Simulation summary

When wurtz-kesterite Cu2ZnSiS4 is calculated with r2SCAN, the atomic volume is 17.9 Å^3/atom. Experimentally, Cu2ZnSiS4 (Pmn21) has a volume of 18.26 Å³/atom (296 K, diffraction).